Simulation summary

TaNiSi [F-43m], -1% biaxial strain in the (001) plane by DFT (PBEsol) => average volume per atom 14.6 Å³/atom
In3BN4 [P-43m], at 3 GPa by GFN1-xTB (tight binding) => average volume per atom 13.7 Å³/atom
FeSi2 [P4/mmm], +2% uniaxial strain along [001] by hybrid DFT (HSE06) => average volume per atom 12.2 Å³/atom [experiment: unstrained FeSi2 (P4/mmm): volume = 12.47 Å³/atom (diffraction)]
La3YS6 [P3m1] by vdW-DF3-opt2 => average volume per atom 25.4 Å³/atom
SrZnInAl2 [Imm2] by N12 => average volume per atom 21.7 Å³/atom
ordered In0.25Ga0.5Al0.25As [Amm2] by hybrid DFT (HSE06) => average volume per atom 24.3 Å³/atom
Fe6AlGe [P4/mmm] by HISS (remark: doubtful: it relaxed to a cell whose proportions differ from the given one's by over 8%) => average volume per atom 13.1 Å³/atom
CdAl2O4 [P-42m] by PET-OMAD-S (machine-learned potential) => average volume per atom 13.1 Å³/atom
Li4OBr2 [I4/mmm], +1.5% uniaxial strain along [110] by DFT (r2SCAN) => average volume per atom 15.1 Å³/atom
SiS2 [P3_221] by r2SCAN+D3(BJ)-ATM => average volume per atom 21.2 Å³/atom [experiment: SiS2 (I-42d): volume = 21.34 Å³/atom (diffraction)]
Ti4N5 [I4/m] by MACE-MPA-0 (machine-learned potential) => average volume per atom 10.4 Å³/atom
Ge3Si2C [I-4m2] by PET-OMAD-S (machine-learned potential) => average volume per atom 17.9 Å³/atom